Calculated properties

Calculations on trigonal ZrSn2Se6 (P3m1) with r2SCAN+rVV10 yield a volume per atom of 26.2 Å3/atom. Calculations on orthorhombic CuAuSe (Pbcm) with r2SCAN+rVV10 yield a volume per atom of 19.8 Å3/atom. Calculations on tetragonal Cs2BaMn4P4 (I4/mmm) with r2SCAN+rVV10 yield a volume per atom of 23.8 Å3/atom. Calculations on triclinic YNiCoO4 (P-1) with r2SCAN+U yield a volume per atom of 10.9 Å3/atom. Calculations on orthorhombic Ag2TaSbO6 (Imma) with r2SCAN yield a volume per atom of 13.9 Å3/atom. Calculations on triclinic ScCr2Zn (P1) with r2SCAN yield a volume per atom of 16.2 Å3/atom. Calculations on trigonal MgZr2CN2 (P-3m1) with r2SCAN yield a volume per atom of 12.1 Å3/atom. Calculations on orthorhombic Rh3WO8 (Immm) with r2SCAN yield a volume per atom of 10.7 Å3/atom. With r2SCANh, we obtain for orthorhombic perovskite PbZrO3 (Pbam) a volume per atom of 14.3 Å3/atom. When it is measured, the volume is 14.25 Å³/atom (300 K, diffraction). With r2SCAN, we obtain for La2AlO4 (P21/c) a volume per atom of 14.7 Å3/atom. With HSE06, we obtain for Al4GeO8 (C2/m) a volume per atom of 9.9 Å3/atom. With PBEsol, we obtain for monoclinic MnPtSi2 (P2_1/m) a volume per atom of 13.2 Å3/atom. Calculations on tetragonal BaMn2Sb2 (I4/mmm) with r2SCAN yield a volume per atom of 28.2 Å3/atom. With r2SCAN+U, we obtain for Cu3Nb2O8 (P-1) a volume per atom of 11.5 Å3/atom. With r2SCAN, we obtain for tetragonal NiAlSi2P4 (I-42m) a volume per atom of 17.9 Å3/atom. Calculations on Hf6AlP2 (I4/mmm) with r2SCAN+rVV10 yield a volume per atom of 20.1 Å3/atom. With r2SCAN, we obtain for rhombohedral HfNbC2 (R-3m) a volume per atom of 11.8 Å3/atom. With r2SCAN+rVV10, we obtain for trigonal MgSb2SiTe6 (P-3) a volume per atom of 30.7 Å3/atom. With r2SCANh, we obtain for monoclinic ZnAl2S4 (P2_1) a volume per atom of 24.9 Å3/atom. When ZnAl2S4 (Fd-3m) is measured, the volume is 17.88 Å³/atom (diffraction). With r2SCAN+rVV10, we obtain for monoclinic InAlHfO5 (P2/m) a volume per atom of 12.7 Å3/atom. Calculations on Au2TaF3 (C2/c) with r2SCAN yield a volume per atom of 16.3 Å3/atom. With BEEF-vdW, we obtain for NbFe6Ga5 (Cmmm) a volume per atom of 12.9 Å3/atom. With r2SCAN+rVV10, we obtain for monoclinic Sc3Si4Bi3 (P2/m) a volume per atom of 22.9 Å3/atom. Calculations on monoclinic Ra4AcThMo2O12 (Pm) with HSE06 yield a volume per atom of 17.1 Å3/atom.